When CrScTeO6 (P-31c) is calculated with r2SCAN+U, at 300 K with vibrations, the r2SCAN+U volume at 300 K including vibrational effects is 11.30 Å³ per atom.
Experiment gives CuFeO2 (R-3m) a volume of 11.41 Å³/atom (diffraction). We ran r2SCAN+U, at 300 K with vibrations on delafossite cuprous ferrite (R-3m) and found that its r2SCAN+U volume at 300 K including vibrational effects is 11.57 Å³ per atom.
When BaLa8CoSi6O26 (P3) is calculated with r2SCAN+U, at 300 K with vibrations, the r2SCAN+U volume at 300 K including vibrational effects is 13.98 Å³ per atom.